Computed values

KSb5S8 (Pc) by r²SCAN+D3 → computed smallest direct gap 1.82 eV [expt.: optical gap = 1.82 eV (crystalline)]
NaI (Fm-3m) by r²SCAN+rVV10 → V/N 32.7 Å3/atom [expt.: volume = 33.90 Å³/atom (diffraction)]
rock-salt sodium fluoride by PET-OMAD, harmonic, on a structure that the potential relaxed and DFT didn't → TO phonon frequency at Γ 237 cm⁻¹ [expt.: zone-centre TO phonon = 244 cm⁻¹ (cubic)]
PtTe (R-3m) by r²SCAN → V/N 23.6 Å3/atom [expt.: volume = 22.65 Å³/atom (diffraction)]
YAB (YAl3(BO3)4) (R32) by DFT-LDA → c33 273 GPa, c44 73.5 GPa, c66 98.3 GPa [expt.: C33 = 270.9 GPa (295 K, ultrasonic pulse-echo), C44 = 74.9 GPa (295 K, ultrasonic pulse-echo)]
K2CuIn3Se6 (C2/c) by LAK → formation energy from the elements -0.96 eV/atom
Zn2Mo3O8 (P63mc) by r²SCAN+U → V/N 11.0 Å3/atom [expt.: volume = 11.00 Å³/atom (18 K, diffraction)]
chalcopyrite copper aluminum sulfide by AM05 → a-axis lattice constant 5.266 angstrom, c 10.474 angstrom [expt.: a = 5.323 Å]
perovskite BaZrS3 (Pnma) by r²SCAN0 → computed smallest direct gap 2.69 eV [expt.: band gap = 1.7 eV (distorted perovskite, powder, photoluminescence and diffuse reflectance)]
LaPdBi (F-43m) by B3LYP → formation energy from the elements -1.24 eV/atom
rock-salt KCl (Fm-3m) by BLYP → static relative permittivity 5.8 [expt.: static permittivity = 4.84 (NaCl type)]
Ba2GaSe4 (P21/c) by r²SCAN+D4 → formation energy from the elements -1.68 eV/atom
K2Sn2S5 (C2/c) by rev-vdW-DF2 → formation energy from the elements -0.83 eV/atom
Heusler LiPd2Ge by rev-vdW-DF2 → a-axis lattice constant 6.042 angstrom [expt.: a = 6.008 Å (Heusler L21, 300 K, powder XRD)]
cubic barium titanium oxide by MS2 → formation energy from the elements -3.25 eV/atom [expt.: BaTiO3 (P4mm): formation enthalpy = -3.424 eV/atom]
γ'-molybdenum monocarbide by rev-vdW-DF2 → shear modulus (isotropic average) 141 GPa, aggregate Young's modulus 371 GPa, isotropic Poisson ratio ν 0.319, c11 520 GPa, c12 164 GPa, c13 316 GPa [expt.: MoC (phase not stated): Poisson's ratio = 0.2038 (298 K, sample density 7.60 g/cm3, not fully dense)]
1T-zirconium(IV) sulfide (P-3m1) by r²SCAN → V/N 24.0 Å3/atom
Ba4Au3Ge20 (Pm-3n) by optB86b-vdW → a-axis lattice constant 10.875 angstrom [expt.: a = 10.799 Å (diffraction)]
Bi12SiO20 (bismuth silicon oxide) (I23) by r²SCAN → V/N 15.8 Å3/atom [expt.: volume = 15.63 Å³/atom (diffraction)]
Pb2VO2(SeO3)2Cl (P21) by PBE+D3 (remark: D3 may have made this false) → a-axis lattice constant 8.420 angstrom, b lattice parameter 5.334 angstrom, c 10.717 angstrom, β 111.47 deg [expt.: a = 8.333, b = 5.317, c = 10.71 Å (single crystal, 293 K, single-crystal X-ray diffraction, on the paper's own axes)]
Heusler Ni2VGa by vdW-DF3-opt2 → V/N 11.9 Å3/atom [expt.: volume = 12.23 Å³/atom (diffraction)]
C14 TiCr2 (P63/mmc) by GGA-PBEsol → μ_spin(Ti) 0.00 μB, μ_spin(Cr) 0.00 μB
MoPt (Pmma) by revPBE → V/N 15.5 Å3/atom
Bi4GeTe7 (P-3m1), on the r2SCAN+rVV10 structure by r²SCAN0 → computed energy band gap 1.61 eV [expt.: band gap = 0.21 eV (electrical resistivity)]